{"formula": "MnRh2Al3", "sg": "P4/mmm", "xc": "MS1", "volume [Å³/atom]": 13.0}
{"formula": "Cu₄Zn₃Al", "sg": "I4/mmm", "xc": "DFT-LDA", "volume [Å³/atom]": 12.0}
{"formula": "Rb₂Sb₂STeSe₂", "sg": "P1", "xc": "DFT-LDA", "volume [Å³/atom]": 34.1}
{"formula": "Cd2SrWO6", "sg": "C2/m", "xc": "DFT-LDA", "volume [Å³/atom]": 13.4}
{"formula": "Cu₂MnSiSe₄", "sg": "I-42m", "case": "+1.6% (001) biaxial strain", "xc": "HSE", "volume [Å³/atom]": 22.4}
{"formula": "Hf₂PtS₄Se₂", "sg": "P3m1", "xc": "rVV10", "volume [Å³/atom]": 22.7}
{"formula": "MgAl", "sg": "P4/mmm", "xc": "r²SCAN", "volume [Å³/atom]": 18.9}
{"formula": "Ti2Ni2GeSi", "sg": "R3m", "xc": "r²SCAN", "volume [Å³/atom]": 14.5}
{"formula": "Cu4Mg2SiGeS8", "sg": "Pm", "xc": "GGA-PBEsol", "volume [Å³/atom]": 18.6}
{"formula": "germanium carbide (GeC)", "sg": "Imm2", "xc": "DFT-LDA", "volume [Å³/atom]": 11.7}
{"formula": "LaZnCu₄", "sg": "F-43m", "xc": "HSE", "volume [Å³/atom]": 16.2}
{"formula": "Ca₃SiO", "sg": "Imma", "experiment": "Ca3SiO (Pnma): volume = 20.98 Å³/atom (diffraction)", "xc": "BEEF-vdW", "volume [Å³/atom]": 21.3}
{"formula": "ZrIn₂Ga", "sg": "I4/mmm", "case": "under 0.5 GPa", "xc": "r2SCAN-L", "volume [Å³/atom]": 20.7}
{"formula": "BaPtSO₆", "sg": "P312", "xc": "r2SCAN+D3(BJ)", "volume [Å³/atom]": 13.4}
{"formula": "MgAcSnBr", "sg": "R-3m", "xc": "HSE06+D3(BJ)", "volume [Å³/atom]": 31.2}
{"formula": "MgPb₂SSe₂", "sg": "P3m1", "xc": "WC", "volume [Å³/atom]": 25.2}